DFT results

With r2SCAN, we obtain for the lithium manganese arsenide LiMnAs [P4/nmm] a density of states within about 0.4 eV of the Fermi level of 0.031 states/eV per atom and a largest spin moment on one atom of 3.788 μB. Measurements on it find an ordered moment of 3.72 μB (tetragonal, antiferromagnetic, for Mn, 1.6 K, neutron powder diffraction).
Calculations on a neutral vacant nitrogen site (VN) (next to 1 Ga and 3 In) in ordered In0.5Ga0.5N [P3m1] (36-atom cell) with LDA yield a mean outward shift of the defect site's first shell of neighbours of -0.090 Å and a largest shift of a host atom of 0.173 Å.
Calculations on an isolated sheet of Bi3SbTe6 [Pm] (1 layer) with PBE+D3(BJ) yield an ionization potential of 5.22 eV.
Calculations on the (010) facet of Zn-Bi compound ZnBi [Pbca] (8.1 Å film) with WC (remark: doubtful: it includes the strain energy of another functional's geometry) yield a surface energy of 0.14 J/m².
With PBE, we obtain for beta-cupric pyrophosphate(110) (5.2 Å film) an electron affinity of 6.69 eV.
Calculations on a sheet of WSTe [R3m] (1 layer) with HSEsol (remark: doubtful) yield an electron affinity of 4.37 eV.
With r2SCAN, we obtain for Cu2Sb-type manganese aluminum germanide [P4/nmm] a density of states within about 0.2 eV of the Fermi level of 0.340 states/eV per atom, a spin polarisation near the Fermi level of 38.76 % and a largest spin moment on one atom of 2.399 μB. Experimentally, it has an ordered moment of 1.4 μB (powder, for Mn, neutron diffraction).
Calculations on the (100) surface of AgCu2Al3 [C2] (9.1 Å film) with optB88-vdW (remark: doubtful) yield a density of states within about 0.2 eV of the Fermi level of 0.350 states/eV per atom.
With PET-MAD-S 1.6 (machine-learned potential), we obtain for a neutral Al-on-Ga antisite in GaAl3As4 [P2/m] (32-atom cell, from the pure elements) a formation energy of -0.65 eV.
Calculations on P substituting for As (site 5 of 6) in In5AlAs6 [Cm] (1 in 18) with PBEsol yield a lattice constant a of 14.09 Å, a lattice constant b of 4.240 Å, a lattice constant c of 12.02 Å, a mean distance from the doped site to its 4 nearest neighbours of 2.511 Å and a change in volume per atom of -0.613 %.
Calculations on the (100) surface of ScBN2 [C2/m] (10.1 Å film) with BLYP (remark: doubtful: it includes the strain energy of another functional's geometry) yield a surface energy of 1.26 J/m².
With LDA, we obtain for Ge2Sb2Se5(010) [Cm] (11.2 Å film) a mean distance to the nearest neighbour of 2.581 Å, a distance between the film's outermost nuclei of 8.694 Å and a shortest distance between two atoms of 2.517 Å.